DFT results

Compound	Symmetry	System	Functional	Remark	Highest Γ-point phonon frequency [cm-1]	experiment
sodium indate	#166	-	PET-OMat-S (machine-learned potential)	without LO-TO splitting	520	-
Cd4S2SeTe	Pm	-	Stillinger-Weber (force field)	without LO-TO splitting	355	-
ordered W0.5Mo0.5S2	-	2D slab, isotropic in-plane strain of +4%	r²SCAN	without LO-TO splitting	433	-
calcium monosilicide	#63	cell parameters taken from SrSi	GGA-PBE	without LO-TO splitting	309	CaSi (Cmcm): highest zone-centre phonon 355.9 cm⁻¹ (film, micro-Raman at room temperature)
ordered AlP0.5Sb0.5	#160	-	GGA-PBEsol	without LO-TO splitting	414	-
HfNbN2	#187	-	PET-OMAD-S (machine-learned potential)	without LO-TO splitting	621	-
ordered In0.5Ga0.5Se	#160	-	PBE+D3(BJ)	without LO-TO splitting	263	-
purple plague (AuAl2)	Fm-3m	-1% uniaxial strain along [111]	GGA-PBEsol	without LO-TO splitting	268	-
α-germanium monotelluride	#160	at 6 gigapascals	LDA	doubtful: differences from other cells or methods may come from unequal k-meshes, smearings or other settings; without LO-TO splitting	101	GeTe (rhombohedral, R3m) at ambient pressure: highest zone-centre phonon 122 cm⁻¹ (A1 mode, Raman)
ordered Ba0.5Sr0.5Al4	#65	uniaxial strain ε = +0.8% along [100]	SevenNet-0 (machine-learned potential)	without LO-TO splitting	295	-
ZnTe	F-43m	-1.2% biaxial strain in the (001) plane	revPBE+D3(BJ)	without LO-TO splitting	195	unstrained ZnTe (zinc blende, F-43m): highest zone-centre phonon 177 cm⁻¹ (single crystal, 300 K, off-resonance Raman)
Ni3CuAl4	#123	-	PET-OMat-S (machine-learned potential)	without LO-TO splitting	347	-
bismuth(III) telluride	-	2D slab	PW91	without LO-TO splitting	144	-
PbSnBr6	#146	-	PBE+D3(BJ)	without LO-TO splitting	196	-
Au3In	#225	-	r²SCAN	without LO-TO splitting	117	-
GaBP2	#156	+2% [0001] uniaxial strain, lateral dimensions fixed	PET-MAD-S 1.6 (machine-learned potential)	without LO-TO splitting	685	-
cubic zinc sulphide	-	biaxial ε∥ = +1%, (001) plane	Stillinger-Weber (force field)	without LO-TO splitting	471	unstrained ZnS (F-43m): highest zone-centre phonon 278 cm⁻¹ (at 16 K, by Raman scattering)
CaYPS	#123	-	GGA-PBEsol	without LO-TO splitting	294	-
B2 MgAg	-	-	GGA-PBE	without LO-TO splitting	196	-
PbCaVO4	#107	-	PET-OMat-S (machine-learned potential)	without LO-TO splitting	561	-
cesium hexabromoselenate	#225	biaxial ε∥ = -0.5%, (001) plane	GGA-PBEsol	without LO-TO splitting	218	-
ordered InAs0.5Sb0.5	#115	-	GGA-PBE	without LO-TO splitting	184	-
LaYAl2O6	Imm2	-	GGA-PBE	without LO-TO splitting	724	-
In3PAs2	#25	+2% equibiaxial strain in (001), other strain components zero	r²SCAN	without LO-TO splitting	305	-
rocksalt barium selenide	#225	at 0.5 gigapascals	PET-OMat-S (machine-learned potential)	without LO-TO splitting	102	BaSe (Fm-3m) at ambient pressure: highest zone-centre phonon 100 cm⁻¹ (infrared reflection TO mode)
Au2NiAg	#216	-	r²SCAN	without LO-TO splitting	165	-
MgW	Cmmm	-1.5% biaxial strain in the (001) plane	GGA-PBEsol	without LO-TO splitting	295	-
hexagonal close-packed ruthenium metal	-	biaxial ε∥ = -1%, (0001) plane	GGA-PBEsol	without LO-TO splitting	264	-
HgZnS2	R3m	+3% biaxial strain in the (0001) plane, other dimensions held	PET-OMat-S (machine-learned potential)	without LO-TO splitting	287	-
ordered Mg0.5Cd0.5	#227	cell parameters taken from LiCd	r²SCAN	without LO-TO splitting	275	-
Al3InP4	P-43m	-0.5% biaxial strain in the (001) plane	SevenNet-l3i5 (machine-learned potential)	without LO-TO splitting	395	-
LiPdCu	#74	-	SevenNet-0 (machine-learned potential)	without LO-TO splitting	339	-